compound & symmetry & system & method & atomic volume [Å³ per atom] & experiment \\
\hline
orthorhombic K2SnBi & Pbcm, orthorhombic & - & DFT (r2SCAN) & 37 & - \\
CsGa7 & R-3m & - & DFT (r2SCAN) & 23 & volume = 22.97 Å³/atom (diffraction) \\
orthorhombic Sc3SbTe2 & Immm, orthorhombic & - & r²SCAN+rVV10 & 25 & - \\
Pt15ZnSi8 & I-4m2 & - & DFT (r2SCAN) & 15 & - \\
trigonal HfTeSe & P3m1, trigonal & - & optB86b-vdW & 27 & - \\
cubic Na3Ge3Mo2O12 & Ia-3d, cubic & - & DFT (r2SCAN) & 12 & - \\
trechmannite AgAsS2 & - & - & DFT (r2SCAN) & 22 & volume = 21.44 Å³/atom (diffraction) \\
Zn15Be16SnTe32 & I-4m2 & - & HSEsol & 25 & - \\
tetragonal Cu3Be & P4/mmm, tetragonal & - & DFT (r2SCAN) & 10 & - \\
V12Ga3Ge & Pmmm & - & DFT (r2SCAN) & 13 & - \\
trigonal Er2CI2 & P-3m1, trigonal & - & r²SCAN+D4 & 26 & - \\
monoclinic Gd7YMo12O48 & Cm, monoclinic & - & DFT (r2SCAN) & 17 & - \\
rhombohedral Y3ZrO6 & R3, rhombohedral & spin-unpolarized & DFT (r2SCAN) & 14 & - \\
orthorhombic Na3SI & Pnma, orthorhombic & - & r²SCAN+rVV10 & 28 & - \\
pyrochlore Lu2Ru2O7 & - & - & DFT (r2SCAN) & 12 & - \\
Ba3Bi2RuO9 & P-1 & - & r²SCAN+rVV10 & 16 & - \\